{"compound": "NiIrRu₂Si₈", "space_group": "P2/m", "method": "r²SCAN", "density [g/cc]": 6.471, "average nearest-neighbor distance [angstrom]": 2.374, "cell length a [angstrom]": 6.820, "b-axis lattice constant [angstrom]": 3.912, "unit cell dimension c [angstrom]": 6.912, "conventional unit cell angle β [°]": 109.4}
{"compound": "CrNbN₂", "space_group": "P3m1", "system": "using the NbVN₂ cell parameters", "method": "r²SCAN", "magnetic moment [μB per atom]": 0.34}
{"compound": "Si₄CGe₃", "space_group": "Amm2", "system": "-1.5% [100] uniaxial strain", "method": "GFN1-xTB (tight binding)", "DOS near EF (about ±0.2 eV) [states/eV per atom]": 0.157, "strain-induced change in total energy [meV/atom]": 1.340, "longitudinal stress in uniaxial tension (+) or compression (−) [GPa]": -1.495}
{"compound": "rock-salt TiN", "space_group": "Fm3̄m", "method": "PBE+SOC", "DOS near EF (about ±0.2 eV) [states/eV per atom]": 0.430, "average Fermi velocity [10⁵ m/s]": 6.896}
{"compound": "body-centered cubic Rb", "method": "PBE", "volume [A^3/atom]": 91.0, "measured": "volume 87.10 Å³/atom (5 K, diffraction)"}
{"compound": "Ge3SiO8", "space_group": "Immm", "method": "PBEsol", "total-energy difference E − E(ordered Cmmm) [meV/atom]": 4.853}
{"compound": "Li₄Fe₄As₃Bi", "space_group": "P4mm", "system": "magnetic ordering: ferromagnetic", "method": "rVV10", "calculated band gap Eg [eV]": 0.00}
{"compound": "alpha-cristobalite SiO₂", "space_group": "P4₁2₁2", "method": "PBE", "volume [A^3/atom]": 15.3, "measured": "volume 14.27 Å³/atom (296 K, diffraction)"}
{"compound": "ZrCo₂CaO₆", "space_group": "P4/mmm", "method": "SevenNet-0 (machine-learned potential)", "volume [A^3/atom]": 10.4}
{"compound": "HfSSe", "space_group": "P2/m", "system": "+1% [001] uniaxial strain, lateral dimensions fixed", "method": "GLLB-SC", "calculated smallest direct gap [eV]": 1.407}
{"compound": "MoWN₂", "space_group": "P3m1", "system": "-1.6% (0001) biaxial strain", "method": "PBE", "strain perpendicular to the (0001) plane [%]": 0.907}
{"compound": "NaInO", "space_group": "P4/mmm", "method": "PBE", "heat of formation [eV per atom]": -0.91}
{"compound": "monoclinic Cu₂GeS₃", "method": "PBEsol+D3(BJ)", "calculated band gap Eg [eV]": 0.26, "measured": "band gap 1.59 eV (exciton photoluminescence)"}
{"compound": "cubic ZrPbO₃", "system": "optimization started from an orthorhombic Pmmm cell", "method": "r²SCAN", "energy relative to the Pm3̄m phase [meV/atom]": 0.00}
{"compound": "gamma-WO₃", "system": "applied [010]–[100] shear of +3.6%", "method": "r²SCAN", "remark": "doubtful: the cells may differ in a second way, such as a distortion that only some of them made, so their differences needn't come from the stated change", "average electron effective mass [m0]": 0.42, "measured": "unstrained WO3 (P21/c): electron mass 0.9 m_e (298 K, approximate value)"}
{"compound": "NbTi₄CrN₆", "space_group": "P3̄m1", "system": "+0.5% [0001] uniaxial strain", "method": "PBEsol", "volume [A^3/atom]": 9.4}
{"compound": "HfTi3AlN3", "space_group": "P-6m2", "system": "-2% uniaxial strain along [11-20]", "method": "PET-OMat-S (machine-learned potential)", "volume [A^3/atom]": 11.9}
{"compound": "AlGaP₂", "space_group": "Pmn2₁", "method": "PBEsol", "volume [A^3/atom]": 20.3}
{"compound": "HgCdS₂", "space_group": "P4̄m2", "system": "-2% [110] uniaxial strain", "method": "MACE-MPA-0 (machine-learned potential)", "lowest q = 0 optical phonon frequency ν_opt (minus sign if imaginary) [cm^-1]": 32.43}
{"compound": "CSi₅N₈", "space_group": "F4̄3m", "method": "PET-OMAD-S (machine-learned potential)", "lowest q = 0 optical phonon frequency ν_opt (minus sign if imaginary) [cm^-1]": 262.4}
{"compound": "AlInMgO₄", "space_group": "R3m", "system": "+2% [11̄00] uniaxial strain", "method": "PBE+D3(BJ)", "average electron effective mass [m0]": 0.30}
{"compound": "SnSrO₃", "space_group": "R3̄", "system": "using the CdSnO₃ cell parameters", "method": "PBEsol", "remark": "without LO-TO splitting", "highest optical phonon frequency at Γ [cm^-1]": 674}
{"compound": "FeSe", "space_group": "Cmme", "system": "at 1 GPa", "method": "rev-vdW-DF2", "longest Fe–neighbour distance in the first coordination sphere [angstrom]": 2.580, "relative change in volume ΔV/V0 [%]": -2.730}
{"compound": "zinc-blende GaSb", "method": "PBE0", "calculated band gap Eg [eV]": 1.28, "measured": "band gap 0.72 eV (sphalerite, at Γ)"}
{"compound": "GaAl3S6", "space_group": "R3", "system": "-0.8% biaxial strain in the (0001) plane", "method": "SCAN", "calculated smallest direct gap [eV]": 2.428}
{"compound": "AlCuNb₂", "space_group": "Pmmm", "system": "-1% (001) biaxial strain", "method": "r²SCAN", "longest Cu–neighbour distance in the first coordination sphere [angstrom]": 2.806, "strain perpendicular to the (001) plane [%]": 0.928}
{"compound": "spinel LiTi2O4", "space_group": "Fd-3m", "system": "+1.5% biaxial strain in the (001) plane", "method": "GFN1-xTB (tight binding)", "DOS near EF (about ±0.4 eV) [states/eV per atom]": 0.508, "strain-induced change in total energy [meV/atom]": 1.750, "avg. in-plane stress (+ = tension) [GPa]": 2.156}
{"compound": "Mo₃TaCN", "space_group": "Cm", "system": "+1.5% (001) biaxial strain", "method": "LDA", "DOS near EF (about ±0.2 eV) [states/eV per atom]": 0.597}
{"compound": "In3Al2NAs4", "space_group": "R3m", "method": "PBEsol", "heat of formation [eV per atom]": -0.14}
{"compound": "TiHfMg₄O₈", "space_group": "C2/m", "method": "MACE-MPA-0 (machine-learned potential)", "Voigt–Reuss–Hill shear modulus [GPa]": 73.21, "Young's modulus (Voigt–Reuss–Hill average) [GPa]": 189.1, "Hill-averaged Poisson ratio": 0.292, "polycrystalline longitudinal elastic wave velocity vl [km/s]": 7.314, "polycrystalline shear wave velocity [km/s]": 3.966, "elastic-constant Debye temperature TD [K]": 583.6}
{"compound": "CdZnSe2", "space_group": "R3m", "system": "+1.5% biaxial strain in the (0001) plane", "method": "PBEsol", "lowest q = 0 optical phonon frequency ν_opt (minus sign if imaginary) [cm^-1]": 41.90}
{"compound": "Ga₃InSb₄", "space_group": "P4̄3m", "method": "PBE", "volume [A^3/atom]": 31.6}